sinkankasite (MnAl(HPO4)2(OH)·6H2O): theory against experiment

Volume. Calculations give 8.45 Å³/atom with r2SCAN+U+rVV10. Measurements give 8.69 Å³/atom (diffraction).

Density. Calculations give 2.31 g/cm³ with r2SCAN+U+rVV10. Experiment gives 2.27 g/cm³ (sinkankasite, triclinic), 2.25 g/cm³ (sinkankasite, triclinic, calculated from X-ray cell) and 2.243 g/cm³ (sinkankasite, triclinic, calculated from X-ray cell).